Simulation summary

Compound & Space group & Case & Theory & Remark & Result & lab value \\
\hline
Ti5Te4 & I4/m & (110) surface, ending in Te over Ti & r2SCAN & - & μ_loc (topmost Ti atoms) 1.23 Bohr magnetons & - \\
MgBeSn2P4 & #82 & Be-site Li (Li_Be), growth conditions most conducive to defect formation & r2SCAN with HSE06 band edges & - & defect formation enthalpy with the Fermi energy at midgap 0.66 eV & - \\
BiCuW2O8 & P-1 & N on O's site, site 2i at 0.46 0.3 0.52 & r2SCAN with HSE06 band edges & further charges may be stable & number of unpaired electrons (q = 0) 1; number of unpaired electrons (q = -1) 0.00 & - \\
Cu2ZnSiTe3S & #8 & Te vacancy defect (Vac_Te), 4b position, fractional coordinates 0.12, 0.24, 0.73, optimal growth conditions for forming the defect & r2SCAN with HSE06 band edges & further charges may be stable & defect formation enthalpy with the Fermi energy at midgap 2.15 eV & - \\
InNbF6 & #225 & (110) slab, outermost layer 2 F, subsurface InNbF2, from the bulk band edges & r2SCAN & - & ionization potential (IP) 7.5 eV & - \\
alpha-quartz SiO2 & - & H–C defect pair (H_i–C_Si) & r2SCAN & - & pairing energy for (C_Si-H_i)^{•} formed from C_Si^{×} + H_i^{•} (positive if bound) 1.28 eV; pairing energy for (C_Si-H_i)′ formed from C_Si^{×} + H_i′ (positive if bound) 1.58 eV & - \\
wurtzite GaN & - & Ca–As defect pair (Ca_Ga–As_N) & HSE06 & As_N–Ca_Ga(+4) can rearrange into a lower defect; As_N–Ca_Ga(+4) may not be converged; As_N–Ca_Ga can rearrange into a lower defect; the host may rearrange around As_N–Ca_Ga(+4); shallow levels aren't counted & q_max (most positive stable charge) 4 e & - \\
Rb2TbYO4 & #164 & Tb-on-Rb antisite (Tb_Rb) & r2SCAN with HSE06 band edges & 4f levels left out & (2+/+) defect level above the top of the valence band 4.32 eV; (2+/+) defect level below the bottom of the conduction band 0.98 eV; (+/0) defect level above the top of the valence band 4.68 eV; (+/0) defect level below the bottom of the conduction band 0.62 eV; (0/-) defect level above the top of the valence band 5.07 eV; (0/-) defect level below the bottom of the conduction band 0.24 eV & - \\
Pb0.5Mn0.5S & #225 & random mixed crystal & r2SCAN+rVV10 & The cell didn't keep the structure that is given, since its atoms lie 0.36 Å (rms) from their sites, so its values are those of a distorted form & average length of the lead–sulfur bonds in this structure 2.95 angstrom; average length of the manganese–sulfur bonds in this structure 2.73 angstrom & - \\
D03 Fe3Co & #225 & (110) slab, outermost layer Fe3Co, subsurface Fe3Co & r2SCAN & - & specific surface energy 2.6 J m-2 & - \\
SrYF5 & #15 & F-site O (O_F), Wyckoff 4e, x = 0, y = 0.88, z = 0.25 & HSE06 & - & (3+/2+) defect level above the top of the valence band 0.75 eV; (3+/2+) defect level below the bottom of the conduction band 8.73 eV; (2+/+) defect level above the top of the valence band 0.78 eV; (2+/+) defect level below the bottom of the conduction band 8.70 eV; (+/0) defect level above the top of the valence band 1.94 eV; (+/0) defect level below the bottom of the conduction band 7.54 eV & - \\
cubic CaF2 & - & F–Y defect pair (F_i–Y_Ca) & HSE06 & - & magnetic moment (q = +1) 1 Bohr magnetons; magnetic moment (q = 0) 0 Bohr magnetons & - \\
Sr6PtN & C2/m & - & r2SCAN+rVV10 & - & shortest Sr–N bond length 2.64 angstrom; shortest Sr–Pt bond length 2.95 angstrom & - \\
dolomite-type MnSn(BO3)2 & - & (10-14) slab, outermost layer O, subsurface O and MnSnB2O2 & r2SCAN+U & - & occupied surface-state energy referenced to the valence band top 0.59 eV; empty surface state depth below E_C 0.41 eV; tensile surface stress τ averaged over in-plane directions 1.8 N/m & - \\
BaPdS2 & #63 & Pd-site Co (Co_Pd), growth conditions most conducive to defect formation & r2SCAN+rVV10 with HSE06 band edges & further charges may be stable & defect formation enthalpy with the Fermi energy at midgap 0.20 eV & - \\
BaGd2CoO5 & Immm & - & r2SCAN+U & - & ΔH_f -3.1 eV per atom & - \\
YAlF6 & #225 & Al-site Ti (Ti_Al) & r2SCAN with HSE06 band edges & - & reorganization energy for hole capture by the q = 0 defect 1.71 eV; average phonon energy ⟨ħω⟩ for hole trapping at a defect of charge 0 78 meV; Huang–Rhys factor (lower bound) for hole capture in the 0 charge state 21.8; full width at half maximum of the emission band at 300 K for hole capture at charge 0 0.90 eV & - \\
Cu3PSe3S & #8 & (010) slab, outermost layer half a layer of CuSe, subsurface CuSe, from the bulk band edges & r2SCAN & - & ionization potential (IP) 5.2 eV & - \\
Pd5SnAs & #123 & (112) slab, outermost layer 2 Pd, subsurface PdSnAs & r2SCAN & - & outward displacement of the outermost Pd atoms relative to the slab centre -0.11 angstrom & - \\
hexagonal Li3P & P63/mmc & Er on Li's site, site 2b at 0 0 0.25, in the growth that favours it most & r2SCAN with HSE06 band edges & further charges may be stable & ΔE_f(q = +2) with the Fermi energy at the VBM -1.02 eV; ΔE_f(q = +1) with the Fermi energy at the VBM 0.14 eV; ΔE_f(q = 0) with the Fermi energy at the VBM 1.41 eV & - \\
monoclinic wolframite ScNbO4 & - & Nb-site W (W_Nb) & DD-RSH-CAM & - & zero-phonon line (ZPL) for hole capture at q = 0 4.42 eV; reorganization energy for hole capture by the q = 0 defect 1.07 eV; average phonon energy ⟨ħω⟩ for hole trapping at a defect of charge 0 93 meV; Huang–Rhys factor (lower bound) for hole capture in the 0 charge state 11.5; classical hole capture barrier (q = 0) 2.62 eV; free-to-bound emission peak (radiative hole capture, initial q = 0) 3.35 eV & - \\
roubaultite (Cu2U3O8(CO3)2(OH)2·4H2O) & - & - & r2SCAN+rVV10 & - & atomic volume 11 A^3/atom & volume 11.38 Å³/atom (diffraction) \\
double perovskite Bi2NiMnO6 & #14 & (010) slab, outermost layer O, subsurface O and Bi & r2SCAN+U & - & μ_loc (topmost Ni atoms) 1.62 Bohr magnetons; μ_loc (topmost Mn atoms) 3.20 Bohr magnetons & - \\
m-HfO2 & - & O-site C (C_O) & r2SCAN & the host may rearrange around C_O(+6); C_O(+6) may not be converged & (6+/4+) defect level above the top of the valence band 1.26 eV & - \\